DFT results

Within HSE06 hybrid DFT, tetragonal Cs$_2$MoOF$_5$ (I4mm, no. 107) (biaxially strained by -1.2% in the (001) plane) is found to have a volume of 22.1 Å³ per atom. Within r²SCAN+D3(BJ), monoclinic HfZrSnS$_6$ (Cm, no. 8) is found to have a volume of 22.9 Å³ per atom. orthorhombic MoAl (Cmcm, no. 63) was studied in PET-OMat-S (machine-learned potential), where its volume equals 15.3 Å³ per atom. Within DFT (PBEsol), Ca2ScNbO6 (Fm-3m) is found to have a volume of 12.7 Å³ per atom. rhombohedral LuIn$_3$GaN$_5$ (R3m, no. 160) was studied in r2SCAN meta-GGA, where its volume equals 15.0 Å³ per atom. monoclinic K$_2$HSeI (P2$_1$/m, no. 11) was studied in r²SCAN+D3(BJ)-ATM, where its volume equals 32.3 Å³ per atom. MgSbSe2I (C2/m) was studied in r2SCAN meta-GGA, where its volume equals 28.4 Å³ per atom. cubic HfOsCoGa (F-43m, no. 216) was studied in DFT (PBEsol), where its volume equals 14.3 Å³ per atom. orthorhombic B$_3$NP$_2$ (Imm2, no. 44) was studied in AM05, where its volume equals 9.5 Å³ per atom. trigonal TlGa$_3$Al$_2$P$_6$ (P3m1, no. 156) was studied in HISS, where its volume equals 21.1 Å³ per atom. Within PET-MAD-S 1.6 (machine-learned potential), PdPbF6 (R-3) is found to have a volume of 15.3 Å³ per atom. tetragonal Co$_4$Ni$_4$AsP$_3$ (I4mm, no. 107) was studied in r²SCAN+SOC, where its volume equals 11.3 Å³ per atom. In2AlN3 (P63mc) was studied in r²SCAN+D3(BJ)-ATM, where its volume equals 13.7 Å³ per atom. Within PET-OMat-S (machine-learned potential), monoclinic B$_2$PSb (C2/m, no. 12) is found to have a volume of 13.0 Å³ per atom. Within HSE06 hybrid DFT, rhombohedral ScIn$_3$GaN$_5$ (R3m, no. 160) is found to have a volume of 14.4 Å³ per atom. BiSb3S4O4 (Amm2) was studied in r2SCAN meta-GGA, where its volume equals 17.9 Å³ per atom. Within r2SCAN meta-GGA, rhombohedral Ir$_4$Ni (R-3m, no. 166) (biaxially strained by -1% in the (0001) plane) is found to have a volume of 13.4 Å³ per atom. Within r2SCAN meta-GGA, tetragonal WNi$_2$Ag (P4/mmm, no. 123) is found to have a volume of 13.4 Å³ per atom. 1T-niobium(IV) selenide was studied in vdW-DF-C09, where its volume equals 21.2 Å³ per atom. When NbSe2 (P-6m2) is measured, the volume is 22.24 Å³/atom (diffraction). Within DFT (PBEsol), monoclinic Ta$_3$W$_5$N$_8$ (C2/m, no. 12) is found to have a volume of 10.2 Å³ per atom. Within DFT (PBEsol), BaSrCuAs2 (Cmc21) is found to have a volume of 27.0 Å³ per atom. hexagonal SrSe (strontium monoselenide) (P6$_3$/mmc, no. 194) was studied in r2SCAN meta-GGA, where its volume equals 31.3 Å³ per atom. As measured, SrSe (Fm-3m) has a volume of 30.23 Å³/atom (diffraction). Within PET-OMAD-S (machine-learned potential), rhombohedral SiGe$_8$C (R3m, no. 160) is found to have a volume of 20.2 Å³ per atom. Within r²SCAN+D3(BJ), KSrHgAs (F-43m) is found to have a volume of 28.9 Å³ per atom. hexagonal ZrAgCu (P-6m2, no. 187) was studied in AM05+SOC, where its volume equals 16.4 Å³ per atom. Within TPSS, trigonal Ga$_4$P$_2$AsSb (P3m1, no. 156) is found to have a volume of 23.3 Å³ per atom. Within MACE-MPA-0 (machine-learned potential), Hf4GaSnN2 (P-6m2) is found to have a volume of 16.1 Å³ per atom. CoSb2-type iridium dinitride (-0.75% uniaxial strain parallel to [100]) was studied in HSE06 hybrid DFT, where its volume equals 8.9 Å³ per atom. Within HSEsol, tetragonal Ta$_5$Fe (P4/mmm, no. 123) (biaxially strained by +1.2% in the (100) plane) is found to have a volume of 16.9 Å³ per atom. cubic FeSi (iron monosilicide) (Pm-3m, no. 221) (biaxially strained by -2% in the (110) plane) was studied in HSE06 hybrid DFT, where its volume equals 9.7 Å³ per atom. tetragonal TaSiGe (P4/nmm, no. 129) was studied in DFT-LDA, where its volume equals 15.5 Å³ per atom. hexagonal NbRuCu (P6$_3$/mmc, no. 194) was studied in DFT-LDA, where its volume equals 13.7 Å³ per atom.